Calculated properties

- cadmium magnesium zinc oxide CdMgZnO3 (space group No. 1): MACE-MPA-0 (machine-learned potential) energy of formation -1.80 eV/atom
- ZrNbSn4S6Se6 (space group No. 156): PBE+D3(BJ) energy of formation -0.68 eV/atom
- lanthanum niobium oxide La3NbO7 (space group No. 63): DFT (LDA) energy of formation -3.65 eV/atom
- B2 NiAl (space group Pm-3m): DFT (PBE) (remark: doubtful: it includes the strain energy of another functional's geometry) energy of formation -0.65 eV/atom; vs lab value: formation enthalpy -117 kJ/mol
- V2CoNiSiGe (space group I212121): DFT (PBE) energy of formation -0.37 eV/atom
- cadmium zinc oxide CdZn2O3 (space group No. 146): DFT (PBEsol) energy of formation -1.28 eV/atom
- Cd3HgTe4 (space group Pm-3m): PET-OMat-S (machine-learned potential) energy of formation -0.21 eV/atom
- WMoS3Te (space group No. 6), two-dimensional (2D) nanosheet, layer count 1: rev-vdW-DF2 energy of formation -0.69 eV/atom
- gallium aluminum oxide GaAlO3 (space group No. 148): SevenNet-0+D3(BJ) (machine-learned potential) energy of formation -2.54 eV/atom
- orthorhombic dimolybdenum carbide: BLYP (remark: doubtful: it includes the strain energy of another functional's geometry) energy of formation -0.17 eV/atom; vs lab value: formation enthalpy -0.181 eV/atom (orthorhombic, 298 K)
- Mo-Co compound MoCo (space group No. 123): SevenNet-0 (machine-learned potential) energy of formation 0.03 eV/atom
- boron thiophosphate (BPS4) (space group No. 82): DFT (PBEsol) energy of formation -0.33 eV/atom
- tetragonal barium tetrafluorostannate, two-dimensional (2D) nanosheet, layer count 1: SevenNet-0 (machine-learned potential) (remark: doubtful: it includes the strain energy of another functional's geometry) energy of formation -3.08 eV/atom
- platinum palladium nickel silicide PtPd3Ni2Si3 (space group No. 38): PET-OMat-S (machine-learned potential) energy of formation -0.65 eV/atom
- vanadium molybdenum cobalt silicide V3MoCo4Si4 (space group No. 215): DFT (PBE) energy of formation -0.46 eV/atom
- CSi3 (space group No. 160): DFT (PBEsol) energy of formation 0.27 eV/atom
- Fe-Co-Pt-Ni compound FeCoPtNi (space group No. 10): SevenNet-l3i5 (machine-learned potential) energy of formation -0.06 eV/atom
- TaMoCN (space group No. 156): DFT (LDA) (remark: doubtful: it includes the strain energy of another functional's geometry) energy of formation -0.64 eV/atom
- Ba2Sr2Hf3ZrO12 (space group No. 99): DFT (PBE) (remark: doubtful: it includes the strain energy of another functional's geometry) energy of formation -3.51 eV/atom
- MgZn2O3 (space group Cmc21): DFT (PBEsol) energy of formation -1.90 eV/atom
- zirconium ditelluride (ZrTe2) (space group No. 164): DFT (LDA) (remark: doubtful: it includes the strain energy of another functional's geometry) energy of formation -0.90 eV/atom; vs lab value: formation enthalpy -294.1 kJ/mol, or -1.016 eV/atom (powder, 298.15 K, fluorine combustion calorimetry)
- GaInO3 (space group Cm): DFT (PBE) energy of formation -1.59 eV/atom
- tantalum niobium nitride Ta3NbN4 (space group No. 35): rev-vdW-DF2 energy of formation -1.46 eV/atom
- hafnium tin platinum sulfide HfSnPt2S8, two-dimensional (2D) nanosheet: DFT (PBE) (remark: doubtful: it includes the strain energy of another functional's geometry) energy of formation -0.62 eV/atom